Computed values

Crystal & Symmetry & System & Functional & Remark & Result & measured \\
\hline
CuAu-ordered InAlAs2 & P-4m2 & (112) surface & r2SCAN+rVV10 & - & surface energy 0.8 J/m² & - \\
InSbTe$_3$ & P2$_1$/m & - & r2SCAN+rVV10 & - & volume 32 Å³ per atom & - \\
InN & - & (10$\bar{1}$0) facet & RPBE & - & adsorption energy of COOH by RPBE -1.74 eV & - \\
C14 Ru$_2$Sc & - & - & r2SCAN & - & elongation of the equilibrium shape 1; flatness of the equilibrium shape 1.03; share of the equilibrium shape on its main form of face 26 %; mean surface energy of the equilibrium shape 2.328 J/m²; formation energy of a 5 nm particle -0.118 eV per atom; sphericity of the equilibrium shape 0.98 & - \\
Ga$_2$SrTe$_4$ & Cccm & - & r2SCAN & - & density 5.17 g/cm³; energy above competing phases -20 meV/atom; cohesive energy 3.25 eV/atom & - \\
ZrSiS & P4/nmm & (001) facet & RPBE & - & adsorption energy of N by RPBE 2.00 eV & - \\
GeSi3 & P-4m2 & - & r2SCAN & - & elongation of the equilibrium shape 1.09; flatness of the equilibrium shape 1; mean surface energy of the equilibrium shape 1.43 J/m²; formation energy of a 5 nm particle 0.238 eV per atom; sphericity of the equilibrium shape 0.96 & - \\
β-Mn-type Re$_2$Mo$_3$C & - & - & r2SCAN & - & density 13.59 g/cm³; energy above competing phases 82 meV/atom; cohesive energy 6.59 eV/atom; states at Fermi level 0.80 per eV per atom & - \\
Cd$_2$OTe & I$\bar{4}$2d & H$_\text{i}$ & a hydrogen-like model (on r2SCAN's band mass) & a hydrogen-like estimate & defect's donor level, below the conduction-band bottom 0.01 eV; defect's deepest level, from the nearer band edge 0.01 eV & - \\
CuPdSr & Imma & (121) facet & r2SCAN & - & surface energy 0.8 J/m² & - \\
Ga$_2$Mn & P4/mmm & (001) facet & RPBE & - & adsorption energy of H by RPBE -0.12 eV; adsorption energy of OH by RPBE -0.23 eV; adsorption energy of H less that of OH by RPBE 0.10 eV & - \\
Pt$_2$BaS$_3$ & P4$_1$2$_1$2 & - & HSE06 with spin-orbit coupling where it matters, at 300 K & - & density-of-states mass of the holes in HSE06 1.24 mₑ & - \\
Cu3Au-type La3In & Pm-3m & - & PBEsol & - & volume 31 Å³ per atom & volume = 32.88 Å³/atom (diffraction) \\
H$_5$BNCl & Cmc2$_1$ & - & r2SCAN+rVV10 & - & volume 10 Å³ per atom & volume = 10.29 Å³/atom (150 K, diffraction) \\
In$_{31}$AgTe$_{16}$Se$_{32}$ & Cm & - & r2SCAN+rVV10 & - & largest atomic moment 0.25 μB; magnetisation 0.00 T; lead of parallel spins over the best other order -6 meV per magnetic atom & - \\
Os$_3$W & P6$_3$/mmc & - & r2SCAN & - & formation energy 0.0 eV per atom & - \\